DFT results

Q: What does MACE-MPA-0 (machine-learned potential) give for ordered Si0.6Ge0.4 (R-3m) (remark: doubtful: it includes the strain energy of another functional's geometry)?
A: The formation energy is 0.51 eV per atom.

Task: estimate the PBE result for Al4PAs3 (Cm) (on the lattice of Ga4PAs3).
Answer: calculated band-gap energy 1.47 eV

Task: estimate the PBEsol result for TiO2(B).
Answer: total-energy difference E − E_Pnma -53.25 meV per atom

Q: What does PBEsol give for TiTaNbC3 (titanium tantalum niobium carbide) (I4mm) (+0.8% biaxial strain parallel to (001))?
A: The atomic volume is 10.8 Å³ per atom.

Task: estimate the PBEsol result for Mo2SeTe3 (P3m1).
Answer: calculated smallest valence-to-conduction band gap at the same k-point 0.919 eV

Q: What does PBE give for BePdF6 (R-3) (-3.6% biaxial strain in the (0001) plane, other dimensions held) (remark: doubtful)?
A: The E(ε) − E(0) is 13.31 meV per atom.

Q: What does PBEsol give for ordered Mg0.25Zn0.75O (P3m1) (-2.4% biaxial strain parallel to (11-20))?
A: The a is 3.212 Å, the unit cell dimension c is 10.10 Å, the density is 5.106 g cm⁻³, the mean nearest-neighbour distance is 1.958 Å, the shortest Mg–X distance (X in the first shell) is 1.949 Å and the maximum first-shell Mg–neighbour separation r_max is 1.973 Å.

Task: estimate the AM05 result for Mn2CoNi (Pmmm) (-1% biaxial strain in the (001) plane).
Answer: net spin moment 0.00 Bohr magnetons per atom

Task: estimate the LDA (VWN) result for intermetallic Ru2PtAg (P3m1) (P = 8 GPa).
Answer: electronic density of states near the Fermi level (within about 0.4 eV) 0.676 states/eV per atom

Q: What does PBEsol give for Ba2CrVS6 (barium chromium vanadium sulfide) (P-3m1)?
A: The electronic density of states near the Fermi level (within about 0.2 eV) is 0.381 states/eV per atom, the spin polarisation near the Fermi level is 53.11 % and the highest spin magnetic moment among all atomic sites is 2.038 μB.

Task: estimate the MACE-MPA-0 (machine-learned potential) result for YTlSSe (R3m).
Answer: elastic constant C44 19.37 GPa, ν (Hill average) 0.249, polycrystalline longitudinal sound velocity 3.314 km s⁻¹, aggregate shear-wave velocity V_S 1.915 km s⁻¹ and Debye temperature from elastic constants 207.6 K

Q: What does PW91 give for Ti2TaVC4 (titanium tantalum vanadium carbide) (C2/m) (-1.5% biaxial strain parallel to (001))?
A: The electronic density of states near the Fermi level (within about 0.2 eV) is 0.361 states/eV per atom.

Q: What does MACE-MPA-0 (machine-learned potential) give for RuIrCu6Al8 (Cmmm) (-0.5% uniaxial strain along [100])?
A: The atomic volume is 13.2 Å³ per atom.

Q: What does MACE-MPA-0 (machine-learned potential) give for CaGeSn2O6 (P4/mmm) (remark: without LO-TO splitting)?
A: The highest-frequency Γ mode without LO–TO splitting is 798 cm-1.

Q: What does revPBE give for a two-dimensional crystal of ordered W0.5Mo0.5Te2 (isotropic in-plane strain of +2%) (remark: doubtful)?
A: The electronic density of states near the Fermi level (within about 0.2 eV) is 0.172 states/eV per atom.

Task: estimate the PBEsol result for L12 LaSn3 (Pm-3m) (+1.5% axial strain in the [001] direction).
Answer: lowest zone-centre optic mode frequency (negative when imaginary) 55.98 cm-1

Q: What does RPBE give for NaOH (Pbcm)?
A: The formation energy is -1.28 eV per atom.
In the lab, NaOH (α, Cmcm) shows a formation enthalpy of -426.6 kJ/mol (298 K).

Q: What does PW91 give for Fe3GaB (iron gallium boride) (Pm-3m) (spin-unpolarized) (remark: doubtful)?
A: The electronic density of states near the Fermi level (within about 0.4 eV) is 1.590 states/eV per atom.

Q: What does PET-OMat-S (machine-learned potential) give for Pb2TiRuO6 (lead titanium ruthenium oxide) (P4/mmm)?
A: The G_VRH is 69.77 GPa, the Hill Young's modulus E_H is 183.8 GPa, the elastic constant C11 is 255.0 GPa, the elastic constant C12 is 135.1 GPa, the elastic constant C13 is 113.6 GPa and the elastic constant C33 is 270.9 GPa.

Q: What does PBEsol give for orthorhombic PtSi (Pnma)?
A: The a is 5.585 Å, the lattice constant b is 3.607 Å, the unit cell dimension c is 5.913 Å, the density is 12.44 g cm⁻³, the mean nearest-neighbour distance is 2.421 Å and the shortest Pt–X distance (X in the first shell) is 2.421 Å.
In experiments on it, a = 5.577, b = 3.587, c = 5.916 Å (diffraction, on the paper's own axes) and the density is 12.4 g/cm³ (orthorhombic, 298 K).

Task: estimate the PBEsol result for intermetallic Mn2Fe2Co (Cm) (+2.4% biaxial strain parallel to (001)) (remark: doubtful).
Answer: atomic volume 10.5 Å³ per atom

Task: estimate the PBEsol result for ordered Ta0.2Nb0.8N (P-6m2).
Answer: calculated band-gap energy 0.00 eV

Task: estimate the PBEsol result for B2 TiNi.
Answer: density 6.753 g cm⁻³, mean nearest-neighbour distance 2.572 Å, a 2.970 Å and avg. NN distance at the Ti site (8 neighbors) 2.572 Å
In the lab, it shows a density of 6.45 g/cm³ (austenite, typical value for wire) and a = 3.019 Å (CsCl type).

Q: What does PBE give for BaHF (F-43m)?
A: The average electron effective mass is 1.59 mₑ.

Q: What does PBE give for SnPbZr2O6 (tin lead zirconium oxide) (P4/mmm) (remark: without LO-TO splitting)?
A: The highest-frequency Γ mode without LO–TO splitting is 726 cm-1.

Q: What does MACE-MPA-0 (machine-learned potential) give for Ba2TiNbO6 (P4/mmm) (at 5 GPa)?
A: The atomic volume is 13.4 Å³ per atom.

Q: What does SCAN give for IrCoNi2Si4 (iridium cobalt nickel silicide) (Pm) (+1.2% biaxial strain parallel to (001))?
A: The electronic density of states near the Fermi level (within about 0.2 eV) is 0.324 states/eV per atom.

Task: estimate the r2SCAN result for Hg4SSeTe2 (P3m1) (+0.8% axial strain in the [0001] direction).
Answer: a 4.460 Å, unit cell dimension c 29.53 Å, density 7.631 g cm⁻³, mean nearest-neighbour distance 2.707 Å, shortest Se–X distance (X in the first shell) 2.692 Å and maximum first-shell Se–neighbour separation r_max 2.719 Å

Q: What does HSE06@PBE give for KH3F4 (R-3c) (+3% axial strain in the [1-100] direction)?
A: The calculated smallest valence-to-conduction band gap at the same k-point is 9.569 eV.

Q: What does HSE06@PBE give for InAlPAs (P3m1) (-1.6% biaxial strain parallel to (0001))?
A: The calculated smallest valence-to-conduction band gap at the same k-point is 1.277 eV.

Q: What does optB88-vdW give for Mo3CrN4 (molybdenum chromium nitride) (P-6m2) (-1.6% biaxial strain parallel to (0001))?
A: The electronic density of states near the Fermi level (within about 0.2 eV) is 0.493 states/eV per atom.

Q: What does PET-OMat-S+D3(BJ) (machine-learned potential) give for LaScB2S6 (R-3)?
A: The elastic constant C44 is 12.06 GPa, the ν (Hill average) is 0.419, the polycrystalline longitudinal sound velocity is 5.162 km s⁻¹, the aggregate shear-wave velocity V_S is 1.922 km s⁻¹ and the Debye temperature from elastic constants is 233.6 K.